Experiment gives Mg3N2 (Ia-3) a cohesive energy of 439.58 kcal/mol (0 K). Experiment gives Mg3N2 (cubic, Ia-3) a formation enthalpy of -461 kJ/mol. With the RPA on formation and cohesion (on r2SCAN's orbitals), we obtain for Mg3N2 (Pn-3m) a RPA energy of formation ΔE_f of -0.49 eV atom⁻¹ and an E_coh (RPA) of 3.22 eV atom⁻¹. Calculations on In2TeS4 (I-4) with r2SCAN+rVV10 yield a volume per atom of 26 Å³ per atom. With r2SCAN+U, we obtain for Ba3Mn2RuO9 (R3m) a volume per atom of 13 Å³ per atom. With DFT (r2SCAN), we obtain for D03 Fe3Ga a mass density of 8.10 g cm⁻³, a signed distance to the hull of all other phases (positive above) of 65 meV atom⁻¹, a cohesive energy (E_coh) of 4.27 eV atom⁻¹ and a Fermi-level density of states of 1.19 per eV per atom. Calculations on LiFeAlH6 (P6_3) with DFT-PBEsol yield a mass density of 2.45 g cm⁻³ and a signed distance to the hull of all other phases (positive above) of -55 meV atom⁻¹. With DFT (r2SCAN), we obtain for the (21-30) surface of epsilon-TaN (P-62m) a γ_surf of 3.1 J/m². When BaTi6O13 (P-1) is measured, the volume is 11.44 Å³/atom (diffraction). With r2SCAN+U, we obtain for BaTi6O13 (P-1) a volume per atom of 12 Å³ per atom. Calculations on CoAl2O4 spinel with derived from the RPA on the spins' coupling (on r2SCAN+U's orbitals) yield an energy gain of the best antiparallel spin arrangement over parallel alignment in the random phase approximation of 7.9 meV per magnetic atom.